With PET-OMat-S (machine-learned potential), we obtain for MgPdAu6 in I4/mmm, no. 139 a bulk modulus of 124 GPa.

Calculations on MgHgCdS3 in P3m1, no. 156 with DFT-PBEsol yield a lowest optical phonon at the zone centre (negative if imaginary) of 29.10 cm⁻¹.

Calculations on YFeIn5 in P4/mmm, no. 123 with PBEsol+DMFT yield a largest lasting moment of a d shell in the paramagnet of 1.075 μB, a largest instantaneous moment of a d shell of 2.000 μB and a mass enhancement of the quasiparticles of 1.952.

With DFT-r2SCAN, we obtain for indium monotelluride-I (+0.8% [001] uniaxial strain) a volume of 33.4 Å³/atom. When unstrained InTe (Fm-3m) is measured, the volume is 29.22 Å³/atom (diffraction).

With r2SCAN+rVV10, we obtain for MgMn2C in R3m, no. 160 a magnetic moment of 1.20 μB/atom.

Calculations on Rh2CuNiAl2 in Cmcm, no. 63 with MVS yield a theoretical band gap of 0.00 eV.

Calculations on MgSn4S2Te3 in I4/mmm, no. 139 with r2SCANh yield a theoretical band gap of 0.38 eV.

With rev-vdW-DF2, we obtain for W2Mo2S2Te5Se in Cm, no. 8 an electron effective mass of 0.62 m_e.

With HSE06+D3, we obtain for chlorogermane in Cmc2_1, no. 36 (at p = 2 GPa) a theoretical smallest direct gap of 6.123 eV.

With mBJ, we obtain for Y4SiO8 in C2/m, no. 12 an electron effective mass of 1.51 m_e.

With DFT-r2SCAN, we obtain for Pt2Al3 in P-3m1, no. 164 (under +0.75% shear between [0001] and [1-100]) a mean distance to the nearest neighbour of 2.510 Å, a shortest distance from Pt to its first shell of neighbours of 2.493 Å and a longest distance from Pt to its first shell of neighbours of 2.983 Å.

With PET-MAD-S 1.6 (machine-learned potential), we obtain for Ba2IrRhSb2F2 in P-4m2, no. 115 a bulk modulus of 56 GPa.